{"compound": "GeSb2O5", "space_group": "Cmc21", "method": "DFT-HSE06", "energy of formation [eV/atom]": -1.38}
{"compound": "ordered SrSe0.5S0.5", "space_group": "R-3m", "method": "DFT-HSE06", "energy of formation [eV/atom]": -2.29}
{"compound": "LuFe4B", "space_group": "P6/mmm", "method": "DFT-r2SCAN", "energy of formation [eV/atom]": -0.19}
{"compound": "La3RhO6", "space_group": "P2_1/c", "method": "DFT-HSE06", "energy of formation [eV/atom]": -2.83}
{"compound": "ilmenite-type CuVO3", "space_group": "R-3", "method": "DFT-HSE06", "energy of formation [eV/atom]": -1.74}
{"compound": "Hf2Pd3Cu", "space_group": "P4mm", "method": "DFT-r2SCAN", "energy of formation [eV/atom]": -0.70}
{"compound": "Al4C3", "space_group": "P63mc", "method": "DFT-HSE06", "energy of formation [eV/atom]": -0.17, "experiment": "Al4C3 (R-3m): formation enthalpy = -223.4 kJ/mol, or -0.3308 eV/atom (powder, 298.15 K, oxygen bomb combustion calorimetry)"}
{"compound": "Y6Pt2C", "space_group": "P2_1/c", "method": "DFT-HSE06", "energy of formation [eV/atom]": -0.78}
{"compound": "Zn3Al2Te6", "space_group": "R3", "method": "DFT-r2SCAN", "energy of formation [eV/atom]": -0.56}
{"compound": "Ga2Se5", "space_group": "C2/c", "method": "DFT-r2SCAN", "energy of formation [eV/atom]": -0.48}
{"compound": "ordered NaIn0.5Al0.5Te2", "space_group": "I-4", "method": "DFT-HSE06", "energy of formation [eV/atom]": -0.78}
{"compound": "TlYS2", "space_group": "R-3m", "method": "DFT-r2SCAN", "energy of formation [eV/atom]": -1.74}
{"compound": "RbMg4Bi3", "space_group": "P4/mmm", "method": "DFT-r2SCAN", "energy of formation [eV/atom]": -0.48}
{"compound": "ScTi2N2", "space_group": "C2/m", "method": "DFT-r2SCAN", "energy of formation [eV/atom]": -1.67}
{"compound": "PbTi3O7", "space_group": "P21/m", "method": "DFT-r2SCAN", "energy of formation [eV/atom]": -2.98}
{"compound": "ScHf2Sn", "space_group": "P4/mmm", "method": "DFT-r2SCAN", "energy of formation [eV/atom]": -0.28}
{"compound": "RaTeO4", "space_group": "Pbcn", "method": "DFT-r2SCAN", "energy of formation [eV/atom]": -1.92}
{"compound": "ordered Mg0.25Hg0.5Cd0.25Te", "space_group": "I-4", "method": "DFT-HSE06", "energy of formation [eV/atom]": -0.54}
{"compound": "Zr2Nb2C3N", "space_group": "R-3m", "method": "DFT-r2SCAN", "energy of formation [eV/atom]": -1.08}
{"compound": "ErFeC2", "space_group": "Amm2", "method": "DFT-r2SCAN", "energy of formation [eV/atom]": -0.31}
{"compound": "VP6O12", "space_group": "R-3", "method": "DFT-r2SCAN", "energy of formation [eV/atom]": -1.74}
{"compound": "SrAu3Al4", "space_group": "P4/mmm", "method": "DFT-r2SCAN", "energy of formation [eV/atom]": -0.62}
{"compound": "chalcopyrite CuGaS2", "space_group": "I-42d", "method": "B3LYP", "energy of formation [eV/atom]": -0.75}
{"compound": "CaTi2N3", "space_group": "P-3m1", "method": "DFT-PBEsol", "energy of formation [eV/atom]": -1.66}
{"compound": "CaV2O6", "space_group": "Pbcn", "method": "DFT-r2SCAN", "energy of formation [eV/atom]": -2.81, "experiment": "CaV2O6 (C2/m): formation enthalpy = -2330 kJ/mol (298 K)"}
{"compound": "ErVO4", "space_group": "I4_1/amd", "method": "DFT-r2SCAN", "energy of formation [eV/atom]": -3.32}
{"compound": "Sn6S5", "space_group": "C2/m", "method": "r2SCAN+rVV10", "energy of formation [eV/atom]": -0.32}
{"compound": "Ti2Mo", "space_group": "I4/mmm", "method": "DFT-r2SCAN", "energy of formation [eV/atom]": -0.04}
{"compound": "SnN2", "space_group": "Pa-3", "method": "DFT-r2SCAN", "energy of formation [eV/atom]": 0.35}
{"compound": "LiTiO(AsO4)", "space_group": "Pnma", "method": "DFT-HSE06", "energy of formation [eV/atom]": -2.24}
{"compound": "MgBeSi2P4", "space_group": "I-4", "method": "DFT-r2SCAN", "energy of formation [eV/atom]": -0.43}
{"compound": "ZnSiAsP", "space_group": "I2_12_12_1", "method": "r2SCAN+rVV10", "energy of formation [eV/atom]": -0.32}